{"formula": "GaAlN2", "sg": "P3m1", "case": "on the lattice of InAlN2", "xc": "DFT-PBE", "static ε_r": 13}
{"formula": "ZrCl4", "sg": "P2/c, no. 13", "case": "(010) plane strained biaxially by +2.4%, remaining dimensions unchanged", "xc": "PBE+D3(BJ)", "static ε_r": 6}
{"formula": "ordered Sn0.5Ge0.25Si0.25O2", "sg": "Cmmm, no. 65", "case": "uniaxially strained by -1.2% along [001]", "xc": "DFT-PBEsol", "static ε_r": 13}
{"formula": "AlLuO3", "sg": "P3m1, no. 156", "xc": "DFT-PBE", "static ε_r": 11, "measured": "AlLuO3 (hexagonal): static permittivity = 10 (film, accumulation capacitance)"}
{"formula": "CsI", "sg": "Fm-3m, no. 225", "xc": "DFT-PBEsol", "static ε_r": 6, "measured": "CsI (Pm-3m): static permittivity = 6.31"}
{"formula": "NaH", "sg": "Fm-3m", "case": "-2.25% biaxial strain in the (001) plane, other dimensions held", "xc": "DFT-PBEsol", "static ε_r": 9}
{"formula": "MgS", "sg": "P6_3mc, no. 186", "xc": "DFT-PBEsol", "static ε_r": 7, "measured": "MgS (rock salt, Fm-3m): static permittivity = 11"}
{"formula": "cubic Cs3AlF6", "case": "uniaxially strained by +0.5% along [110]", "xc": "DFT-r2SCAN", "remark": "doubtful: differences from other cells or methods may come from unequal k-meshes, smearings or other settings", "static ε_r": 9}
{"formula": "berndtite (SnS2)", "sg": "P-3m1, no. 164", "case": "under an applied pressure of 3 GPa", "xc": "PBE+D3(BJ)", "static ε_r": 17, "measured": "SnS2 (P-3m1) at ambient pressure: static permittivity = 17.8 (in the basal plane, infrared reflectivity)"}
{"formula": "ordered Ta0.5Nb0.5VO5", "sg": "Pm, no. 6", "case": "ε_biax = -1.2% in the (100) plane", "xc": "DFT-PBEsol", "static ε_r": 28}
{"formula": "WS2", "sg": "P6_3/mmc, no. 194", "case": "ε_biax = +1.2% in the (0001) plane", "xc": "PBE+D3(BJ)", "static ε_r": 12}
{"formula": "3C-AlN", "case": "under an applied pressure of 3 GPa", "xc": "DFT-PBE", "static ε_r": 8, "measured": "AlN (F-43m): static permittivity = 8.07 (film, from the ellipsometric dielectric function)"}